[PBEsol] BaGa3Al4 [P4/mmm], Si substituting for Ga (8-fold site), 1 in 24: N(E) within ~0.4 eV of E_F = 0.242 states/eV per atom
[LDA] Sr3VN3 [Cmcm], neutral Sr vacancy (site 2 of 2), 28-atom cell, from the pure elements (remark: doubtful: it includes the strain energy of another functional's geometry): defect formation enthalpy ΔH_f = 4.19 eV
[GAM] CuRh₂Nb [P4/mmm], neutral Nb antisite on the Cu site (Nb(Cu)), 32-atom cell, from the pure elements (remark: doubtful: it includes the strain energy of another functional's geometry): defect formation enthalpy ΔH_f = 1.01 eV
[HSE06] GaB₅P₆ [P1], Si incorporated on the B sublattice (Si(B)) (site 3 of 5), 1 in 10: substitutional energy = 1.85 eV
[r²SCAN] (100) AlAuLa surface [Imm2], 4.6 Å film: γ_surf = 1.20 J/m2
[HISS] MnB₂ [P6/mmm] (remark: not the ground state): N(E) within ~0.4 eV of E_F = 0.229 states/eV per atom, spin polarization near the Fermi level = 55.75 %, maximum atom-resolved spin moment = 3.222 Bohr magnetons; vs measured: ordered moment 2.6 μB (powder, for Mn, neutron diffraction)
[PBEsol] Mn₃VTe₈, neutral vanadium antisite on the Te site (next to 3 Mn) in a sheet, 36-atom cell (remark: doubtful: the moment doesn't fit the electron count, so bands are partly filled on this k-mesh): total magnetic moment per cell = 24.81 Bohr magnetons, maximum atom-resolved spin moment = 2.771 Bohr magnetons
[r²SCAN] Zn₂Cu₄Si₂TeSe₇ [P1], close pair (remark: doubtful: the reference from which the result counts may be unsound): pair association energy (negative favors association) = 0.135 eV
[MACE-MPA-0 (machine-learned potential)] SnSrO₃ [Imma], C incorporated on the O sublattice (C(O)) (3-fold site), 1 in 18: substitutional energy = 7.81 eV
[HISS] MoV₃ [Fm-3m]: N(E) within ~0.2 eV of E_F = 1.130 states/eV per atom, average band velocity magnitude at E_F = 5.273 10⁵ m/s
[r²SCAN+D3(BJ)] KGeCl₃ [P2₁/m], Sb incorporated on the Ge sublattice (Sb(Ge)), 1 in 6 (remark: doubtful: it includes the strain energy of another functional's geometry): substitutional energy = 1.41 eV
[MS-PBEl] AlPd₁₄V [P4/mmm], neutral vanadium antisite on the Pd site (site 4 of 5), 32-atom cell: N(E) within ~0.4 eV of E_F = 0.977 states/eV per atom, spin polarization near the Fermi level = 15.57 %, total magnetic moment per cell = 3.845 Bohr magnetons, maximum atom-resolved spin moment = 1.516 Bohr magnetons
[rVV10] RhMg₂ [P-62m], In incorporated on the Mg sublattice (In(Mg)) (12-fold site), 1 in 18 (remark: doubtful: it includes the strain energy of another functional's geometry): substitutional energy = 0.14 eV
[r²SCAN] Cr₂Ti₂C₃N [R-3m], neutral C vacancy (V(C)) (next to 6 Cr), 32-atom cell: avg. 1NN radial relaxation around the defect (+ outward, − inward) = 0.070 Å, greatest distance moved by any host atom = 0.081 Å
[r²SCAN] Cu₃Ni₄Co [P2/m]: N(E) within ~0.4 eV of E_F = 0.987 states/eV per atom, spin polarization near the Fermi level = -60.62 %, maximum atom-resolved spin moment = 2.059 Bohr magnetons
[HSE06] SnMnTl₂Te₄ [I-42m] (remark: not the ground state): formation energy from the elements = -0.43 eV per atom